Simulation summary

rhombohedral KYIn2I6 (R3) was studied in PET-OMAD-S (machine-learned potential), where its volume per atom equals 44 Å³ per atom.

Within HSE06+D3(BJ), monoclinic BaBi2O4 (C2/m) (under 1.5 GPa pressure) is found to have a volume per atom of 17 Å³ per atom.

tetragonal ordered Hg0.8Zn0.2S (I-4m2) (+1% strain applied along the [100] axis) was studied in optPBE-vdW, where its volume per atom equals 26 Å³ per atom.

rhombohedral CsPS2 (R-3m) was studied in HSE, where its volume per atom equals 24 Å³ per atom.

Within GGA-PBEsol, Ti2CuAl (P4/mmm) is found to have a volume per atom of 15 Å³ per atom.

NiAu3In2 (P-3m1) was studied in AM05, where its volume per atom equals 17 Å³ per atom.

orthorhombic CdHg2Se3 (Cmc2_1) was studied in r²SCAN, where its volume per atom equals 29 Å³ per atom.

orthorhombic ordered Mg0.25Cd0.75O (Pmmm) was studied in MACE-MPA-0 (machine-learned potential), where its volume per atom equals 13 Å³ per atom.

Within r²SCAN, tetragonal Mo7Ir (I4/mmm) is found to have a volume per atom of 15 Å³ per atom.

Within PET-OMAD-S (machine-learned potential), cubic Sc4PSe3 (Pm-3m) is found to have a volume per atom of 19 Å³ per atom.

Within HISS, triclinic Ag2AlAsS4 (P1) ((001)-plane biaxial strain: +1.6%) (remark: doubtful: the cells may differ in a second way, such as a distortion that only some of them made, so their differences needn't come from the stated change) is found to have a volume per atom of 23 Å³ per atom.

Within r²SCAN+D3(BJ)-ATM, trigonal zinc sulfide (P3m1) ((10-10)-plane biaxial strain: +1%) is found to have a volume per atom of 20 Å³ per atom. In the lab, unstrained ZnS (10-layer polytype, P63mc) shows a volume of 19.76 Å³/atom (diffraction).

Within Stillinger-Weber (force field), triclinic CdHg5S2Se4 (P1) ((001)-plane biaxial strain: -1%) is found to have a volume per atom of 27 Å³ per atom.

TiO2 (Pna21) (+2% uniaxial strain along [010]) was studied in r²SCAN, where its volume per atom equals 24 Å³ per atom. Experimentally, unstrained TiO2 (P42/mnm) has a volume of 10.41 Å³/atom (diffraction).

rhombohedral platinum diselenide (R-3m) (under 1 GPa pressure) was studied in rVV10, where its volume per atom equals 23 Å³ per atom. In experiments on PtSe2 (P-3m1) at ambient pressure, the volume is 20.18 Å³/atom (diffraction).

tetragonal SrYAg2 (P4/mmm) was studied in PET-OMAD-S (machine-learned potential), where its volume per atom equals 26 Å³ per atom.

rhombohedral Mg2Cd2HgTe5 (R3m) ((0001)-plane biaxial strain: -3.6%) was studied in HSE, where its volume per atom equals 33 Å³ per atom.

tetragonal TiNb2Ga (P4_2/mmc) was studied in MACE-MPA-0 (machine-learned potential), where its volume per atom equals 17 Å³ per atom.

Within GGA-PBEsol, hexagonal V4SiSnC2 (P-6m2) is found to have a volume per atom of 12 Å³ per atom.

hexagonal LaAuSb (P6_3mc) was studied in rSCAN, where its volume per atom equals 27 Å³ per atom. Experimentally, LaAuSb (P63/mmc) has a volume of 26.13 Å³/atom (295 K, diffraction).

Within GGA-PBEsol, orthorhombic tin dioxide (Pbca) is found to have a volume per atom of 13 Å³ per atom. Measurements on SnO2 (P42/mnm) find a volume of 11.91 Å³/atom (diffraction).

Within SevenNet-0 (machine-learned potential), rhombohedral ordered In0.5Al0.5N (R-3m) (under 10 GPa pressure) is found to have a volume per atom of 10 Å³ per atom.

Within HSEsol, HfV2C2 (R-3m) is found to have a volume per atom of 11 Å³ per atom.

orthorhombic BaGa2Se4 (Cccm) was studied in PET-OMat-S (machine-learned potential), where its volume per atom equals 30 Å³ per atom.